Computed values

With MACE-MPA-0 (machine-learned potential), we obtain for Ba2MgCl4I2 (space group I4/mmm, no. 139) a mean atomic volume of 38.0 Å³/atom.

With r2SCAN, we obtain for ScTiN2 (space group P3m1) (remark: doubtful: it includes the strain energy of another functional's geometry) an E_form of -2.08 eV per atom.

Calculations on Mo3Ru3P2 (space group Pm, no. 6) (under 6 GPa pressure) with optB88-vdW yield an average DOS within approximately ±0.2 eV of the Fermi level of 0.749 states/eV per atom.

With PBE+D3(BJ), we obtain for HfTe2 (space group P-3m1) (+1.2% biaxial strain in the (0001) plane) an ε⊥ (normal to the (0001) plane) of -0.519 %.

Calculations on tetragonal lead titanium oxide (space group P4mm, no. 99) (+4.5% [110] uniaxial strain) with PBEsol yield an E_strain of 14.32 meV atom⁻¹ and an axial stress under uniaxial loading (tensile positive) of 8.557 GPa.

Calculations on WReS3Te (space group P3m1, no. 156) with vdW-DF-C09 yield an average DOS within approximately ±0.2 eV of the Fermi level of 0.447 states/eV per atom.

Calculations on Hf3ZrN4 (space group Cmmm) with PBE yield an average DOS within approximately ±0.2 eV of the Fermi level of 0.326 states/eV per atom, a G_Hill of 153.6 GPa, a VRH-averaged elastic modulus E of 386.0 GPa, a Poisson's ratio νH in the Hill approximation of 0.257, a vL (polycrystal) of 6.245 km/s and a polycrystalline shear wave velocity of 3.573 km/s.

With r2SCAN, we obtain for In3NP2 (space group Pm) (-0.8% biaxial strain in the (001) plane) an ε⊥ (normal to the (001) plane) of 0.464 %.

Calculations on Sc2PbS4 (space group Pnma, no. 62) (under biaxial strain of +2.4% in the (001) plane) with PBEsol yield a hole effective mass (harmonic mean over directions) of 0.616 mₑ, an E_strain of 8.101 meV atom⁻¹ and a direction-averaged in-plane stress σip (positive for tension) of 2.553 GPa.

With PET-OMat-S+D3(BJ) (machine-learned potential), we obtain for Sn4Se5S3 (space group Cm) (-1% uniaxial strain along [100]) an E_strain of 0.485 meV atom⁻¹ and an axial stress under uniaxial loading (tensile positive) of -0.638 GPa.

Calculations on bcc tantalum metal with PBE yield an average DOS within approximately ±0.2 eV of the Fermi level of 1.352 states/eV per atom and a mean magnitude of the group velocity on the Fermi surface of 5.863 10⁵ m/s.

Calculations on InGaAl2Sb4 (space group R3m, no. 160) with PBE+D3 yield a mean atomic volume of 31.0 Å³/atom.

Experimentally, Mn3WO6 (R-3) has a volume of 11.96 Å³/atom (diffraction). With PBEsol, we obtain for Mn3WO6 (space group R3, no. 146) a mean atomic volume of 11.0 Å³/atom.

Calculations on lithium manganese arsenate (space group I-4, no. 82) (+0.8% [001] uniaxial strain) with PBE yield a calculated bandgap energy of 1.34 eV.

Experimentally, PdFe (disordered fcc, Fm-3m) has a saturation moment per atom of 1.5 μB (298 K, atomically disordered). With PBE, we obtain for L10 PdFe a magnetic moment per atom of 1.64 Bohr magnetons per atom.

With r2SCAN, we obtain for LaAu (space group Cmcm, no. 63) (under biaxial strain of +0.5% in the (001) plane) a min. optical phonon freq. at Γ (imag. as negative) of 59.34 cm^-1.

With r2SCAN, we obtain for Co3Ni3Cd2N2 (space group Pmmm, no. 47) an average DOS within approximately ±0.2 eV of the Fermi level of 0.462 states/eV per atom, a near-EF spin polarization of -52.05 % and a max. atomic spin moment ms of 1.355 Bohr magnetons.

Calculations on Sn5O6 (space group P2_1/c, no. 14) (+2% [001] uniaxial strain) with MACE-MPA-0+D3(BJ) (machine-learned potential) yield an E_strain of 1.366 meV atom⁻¹ and an axial stress under uniaxial loading (tensile positive) of 1.274 GPa.

Calculations on PbTiGe2 (space group Pmm2, no. 25) (lattice parameters set to PbSiGe2 values) with PBEsol yield an average DOS within approximately ±0.2 eV of the Fermi level of 0.637 states/eV per atom and a mean magnitude of the group velocity on the Fermi surface of 2.555 10⁵ m/s.

Calculations on ordered MoS0.5Te1.5 (space group P3m1, no. 156) (under biaxial strain of -2% in the (0001) plane) with rev-vdW-DF2 yield a mean atomic volume of 22.5 Å³/atom.

With PBEsol, we obtain for MnZnO2 (space group P3m1, no. 156) (under biaxial strain of +3% in the (0001) plane, other dimensions fixed) a mean NN distance of 2.034 Å, a d_min(Mn–first shell) of 2.063 Å and a maximum first-shell Mn–neighbour separation r_max of 2.066 Å.

With PET-MAD-S 1.6 (machine-learned potential), we obtain for Nb3W3Al2 (space group Pmm2, no. 25) (remark: without LO-TO splitting) a highest optical phonon frequency at Γ of 326 cm^-1.

Calculations on Sr2TiSnO6 (space group Fm-3m, no. 225) (lattice parameters set to Ba2TiSnO6 values) with MACE-MPA-0 (machine-learned potential) yield a vL (polycrystal) of 6.502 km/s, a polycrystalline shear wave velocity of 3.849 km/s and a Debye temperature (elastic) of 529.6 K.

With r2SCAN+rVV10, we obtain for Pt2Ti2GeSi3 (space group Pm, no. 6) (lattice parameters set to Pt2Ni2GeSi3 values) an average DOS within approximately ±0.2 eV of the Fermi level of 0.473 states/eV per atom.